Simulation summary

Ac₂S₃ (space group Pnma)
functional: HSE06 hybrid DFT
average volume per atom: 27.7 Å3/atom

Ra₅PS₃ (space group P2/m)
functional: r2SCAN+rVV10
average volume per atom: 41.7 Å3/atom

Na₃NiHfV₃O₁₂ (space group Ia-3)
functional: r2SCAN meta-GGA
average volume per atom: 12.2 Å3/atom

Ba₂Nb₄O₇ (space group P4/mmm)
functional: r2SCAN meta-GGA
average volume per atom: 14.6 Å3/atom

BaI₂ (space group Pnnm)
functional: HSE06 hybrid DFT
average volume per atom: 55.5 Å3/atom
lab value: BaI2 (Pnma): volume 42.18 Å³/atom (diffraction)

Li₂Y₂ScAlP₂N₈ (space group P-4)
functional: PBE0
average volume per atom: 11.6 Å3/atom

TaNb2AuC2S (space group R3m)
functional: r2SCAN meta-GGA
average volume per atom: 14.2 Å3/atom

CaTi₂O₅ (space group Cmmm)
functional: HSE06 hybrid DFT
average volume per atom: 11.1 Å3/atom

Zr₅ZnSb₂ (space group I4/mcm)
functional: r2SCAN meta-GGA
average volume per atom: 21.4 Å3/atom

CoSc₂SbI₂ (space group P3m1)
functional: r2SCAN+rVV10
average volume per atom: 27.1 Å3/atom

B8 BaO
functional: r2SCAN meta-GGA
average volume per atom: 20.5 Å3/atom

Li3Ga7Ge6N16 (space group P63)
functional: r2SCAN meta-GGA
average volume per atom: 11.2 Å3/atom